When L-FMg2N is calculated with r2SCAN meta-GGA, the length of lattice vector a is 4.173 Å, the unit-cell edge length c is 10.05 Å, the mass per unit volume is 3.097 g/cm^3 and the mean distance to the closest neighbouring atom is 2.120 Å. In the lab, it shows a = 4.186, c = 10.042 Å (diffraction) and a density of 3.07 g/cm³ (tetragonal, X-ray density, powder X-ray diffraction).
We ran r2SCAN meta-GGA on CuIn3La4 in No. 25 (+1% uniaxial strain along [010]) and found that its length of lattice vector a is 4.581 Å, its lattice constant b is 4.844 Å, its unit-cell edge length c is 11.23 Å, its mass per unit volume is 6.422 g/cm^3, its mean distance to the closest neighbouring atom is 2.987 Å and its shortest bond length from La to its first coordination sphere is 3.010 Å.
When Ge3Si2Sn in No. 119 (+2% uniaxial strain along [001]) is calculated with r2SCAN meta-GGA, the length of lattice vector a is 4.027 Å, the unit-cell edge length c is 17.59 Å, the mass per unit volume is 4.573 g/cm^3, the mean distance to the closest neighbouring atom is 2.461 Å, the shortest bond length from Ge to its first coordination sphere is 2.430 Å and the maximum distance from Ge to its first-shell neighbors is 2.606 Å.
We ran HSE06 hybrid DFT on Sr2ZnMoO6 in I4/m and found that its length of lattice vector a is 5.563 Å, its unit-cell edge length c is 8.003 Å, its mass per unit volume is 5.801 g/cm^3 and its mean distance to the closest neighbouring atom is 2.057 Å. Experiment gives Sr2ZnMoO6 (I4/m) a = 5.587, c = 7.986 Å (diffraction).
When ZrNiAl-type RuScSi is calculated with r2SCAN meta-GGA, the length of lattice vector a is 6.895 Å, the unit-cell edge length c is 3.354 Å, the mass per unit volume is 6.281 g/cm^3 and the mean distance to the closest neighbouring atom is 2.553 Å. In experiments on RuScSi (P-62m), a = 6.851, c = 3.423 Å.
When Al2BPAs2 in P3m1 (-0.5% biaxial strain in the (0001) plane) is calculated with r2SCAN meta-GGA, the length of lattice vector a is 3.739 Å, the unit-cell edge length c is 9.403 Å, the mass per unit volume is 3.582 g/cm^3, the mean distance to the closest neighbouring atom is 2.248 Å, the shortest bond length from Al to its first coordination sphere is 2.363 Å and the maximum distance from Al to its first-shell neighbors is 2.425 Å.
We ran DFT (PBEsol) on SrPb2Bi in P4/mmm (+0.8% biaxial strain in the (110) plane) and found that its length of lattice vector a is 4.901 Å, its unit-cell edge length c is 5.147 Å, its mass per unit volume is 9.551 g/cm^3, its mean distance to the closest neighbouring atom is 3.443 Å, its shortest bond length from Sr to its first coordination sphere is 3.443 Å and its maximum distance from Sr to its first-shell neighbors is 3.554 Å.
We ran HSE06 hybrid DFT on Cd5SSe5Zn in No. 146 (+1% biaxial strain in the (0001) plane) and found that its length of lattice vector a is 7.460 Å, its unit-cell edge length c is 20.68 Å, its mass per unit volume is 5.271 g/cm^3, its mean distance to the closest neighbouring atom is 2.544 Å, its shortest bond length from Cd to its first coordination sphere is 2.548 Å and its maximum distance from Cd to its first-shell neighbors is 2.680 Å.
We ran DFT (PBEsol) on CaGe2Ir2 in No. 139 and found that its length of lattice vector a is 4.136 Å, its unit-cell edge length c is 10.32 Å, its mass per unit volume is 10.71 g/cm^3 and its mean distance to the closest neighbouring atom is 2.594 Å.
We ran r2SCAN meta-GGA on CdCu2GeTe4 in No. 121 (at 1 GPa) and found that its length of lattice vector a is 6.145 Å, its unit-cell edge length c is 11.92 Å, its mass per unit volume is 6.070 g/cm^3, its mean distance to the closest neighbouring atom is 2.597 Å, its shortest bond length from Cd to its first coordination sphere is 2.822 Å and its maximum distance from Cd to its first-shell neighbors is 2.822 Å. In the lab, CdCu2GeTe4 (stannite, I-42m) at ambient pressure shows a density of 6.12 g/cm³ (300 K, X-ray). In the lab, CdCu2GeTe4 (tetragonal, I-42m) at ambient pressure shows a = 6.114 Å (XRD).
We ran r2SCAN meta-GGA on orthorhombic CsPbBr3 in Pnma (-0.8% uniaxial strain along [010]) and found that its length of lattice vector a is 9.895 Å, its lattice constant b is 4.574 Å, its unit-cell edge length c is 16.96 Å, its mass per unit volume is 5.016 g/cm^3, its mean distance to the closest neighbouring atom is 3.114 Å and its shortest bond length from Cs to its first coordination sphere is 3.697 Å. Measurements on CsPbBr3 (perovskite, Pnma) find a = 5.874 Å (on the paper's own axes). Measurements on unstrained CsPbBr3 (orthorhombic, Pnma) find a density of 4.86 g/cm³.
We ran r2SCAN meta-GGA on AuGeBi in P3m1 and found that its length of lattice vector a is 4.059 Å, its unit-cell edge length c is 4.949 Å, its mass per unit volume is 11.26 g/cm^3, its mean distance to the closest neighbouring atom is 2.704 Å and its mean interatomic distance between bismuth and its 6 nearest neighbouring atoms is 3.027 Å.
When BaMg2O8P2 in No. 148 is calculated with r2SCAN meta-GGA, the length of lattice vector a is 4.849 Å, the unit-cell edge length c is 23.14 Å, the mass per unit volume is 3.974 g/cm^3 and the mean distance to the closest neighbouring atom is 1.721 Å.
We ran r2SCAN meta-GGA on HgMg2S4Zn in No. 156 (at 1 GPa) and found that its length of lattice vector a is 3.973 Å, its unit-cell edge length c is 13.06 Å, its mass per unit volume is 4.118 g/cm^3, its mean distance to the closest neighbouring atom is 2.412 Å, its shortest bond length from Hg to its first coordination sphere is 2.524 Å and its maximum distance from Hg to its first-shell neighbors is 2.526 Å.
We ran r2SCAN meta-GGA on AlBa2Zn2 in No. 12 and found that its length of lattice vector a is 7.877 Å, its lattice constant b is 10.42 Å, its unit-cell edge length c is 4.501 Å, its mass per unit volume is 4.733 g/cm^3, its mean distance to the closest neighbouring atom is 2.956 Å and its mean interatomic distance between zinc and its 3 nearest neighbouring atoms is 2.613 Å.
When MnP-type NiSi in Pnma (+2% biaxial strain in the (100) plane) is calculated with r2SCAN meta-GGA, the length of lattice vector a is 5.051 Å, the lattice constant b is 3.389 Å, the unit-cell edge length c is 5.691 Å, the mass per unit volume is 5.917 g/cm^3, the mean distance to the closest neighbouring atom is 2.274 Å and the shortest bond length from Si to its first coordination sphere is 2.274 Å. When NiSi (Pnma) is measured, a = 5.182, b = 3.334, c = 5.619 Å (powder X-ray diffraction, on the paper's own axes). When unstrained NiSi (orthorhombic, Pnma) is measured, the density is 5.92 g/cm³ (theoretical density).
When TaV2 Laves phase in No. 227 is calculated with r2SCAN meta-GGA, the length of lattice vector a is 7.101 Å, the mass per unit volume is 10.49 g/cm^3, the mean distance to the closest neighbouring atom is 2.655 Å, the shortest bond length from Ta to its first coordination sphere is 2.944 Å and the maximum distance from Ta to its first-shell neighbors is 3.075 Å. In the lab, TaV2 (Fd-3m) shows a = 7.16 Å (diffraction).
When AlB2Mn2 MAB phase in No. 65 (+3% biaxial strain in the (001) plane) is calculated with r2SCAN meta-GGA, the length of lattice vector a is 2.954 Å, the lattice constant b is 11.37 Å, the unit-cell edge length c is 2.775 Å, the mass per unit volume is 5.645 g/cm^3, the mean distance to the closest neighbouring atom is 2.033 Å and the shortest bond length from B to its first coordination sphere is 1.784 Å. Experimentally, AlB2Mn2 (orthorhombic Fe2AlB2-type MAB phase, Cmmm) has a = 2.918, b = 11.038, c = 2.893 Å (single crystal, on the paper's own axes).
When F6PbPd in No. 148 is calculated with r2SCAN meta-GGA (remark: doubtful: two programs disagree under PBEsol), the length of lattice vector a is 5.309 Å.
We ran r2SCAN meta-GGA on ILi2O6Y in No. 148 (at 8 GPa) and found that its length of lattice vector a is 5.028 Å, its unit-cell edge length c is 14.89 Å, its mass per unit volume is 4.977 g/cm^3, its mean distance to the closest neighbouring atom is 1.903 Å, its shortest bond length from Li to its first coordination sphere is 1.895 Å and its maximum distance from Li to its first-shell neighbors is 1.895 Å.
We ran HSE06 hybrid DFT on NbO6SnTa in No. 8 (+0.5% biaxial strain in the (001) plane) and found that its length of lattice vector a is 9.998 Å, its lattice constant b is 3.858 Å, its unit-cell edge length c is 7.688 Å, its mass per unit volume is 5.977 g/cm^3, its mean distance to the closest neighbouring atom is 1.901 Å and its shortest bond length from Sn to its first coordination sphere is 2.174 Å.
When wurtzite InP (-0.8% uniaxial strain along [11-20]) is calculated with HSE06 hybrid DFT, the length of lattice vector a is 4.168 Å, the unit-cell edge length c is 6.843 Å, the mass per unit volume is 4.730 g/cm^3, the mean distance to the closest neighbouring atom is 2.548 Å, the shortest bond length from In to its first coordination sphere is 2.548 Å and the maximum distance from In to its first-shell neighbors is 2.560 Å. Experimentally, InP (P63mc) has a = 4.142, c = 6.801 Å (nanostructure, X-ray diffraction). Experimentally, unstrained InP (cubic -43m, F-43m) has a density of 4787 kg/m³.
We ran r²SCAN+D3(BJ) on Ga2Se3TeTl2 in No. 160 and found that its length of lattice vector a is 4.020 Å, its unit-cell edge length c is 49.83 Å, its mass per unit volume is 6.520 g/cm^3, its mean distance to the closest neighbouring atom is 2.604 Å, its shortest bond length from Tl to its first coordination sphere is 2.693 Å and its maximum distance from Tl to its first-shell neighbors is 2.829 Å.
When Cu3Sc3Se8Si in No. 81 (-2.4% biaxial strain in the (001) plane) is calculated with HSE06 hybrid DFT, the length of lattice vector a is 5.672 Å, the unit-cell edge length c is 11.52 Å, the mass per unit volume is 4.416 g/cm^3, the mean distance to the closest neighbouring atom is 2.424 Å, the shortest bond length from Cu to its first coordination sphere is 2.449 Å and the maximum distance from Cu to its first-shell neighbors is 2.479 Å.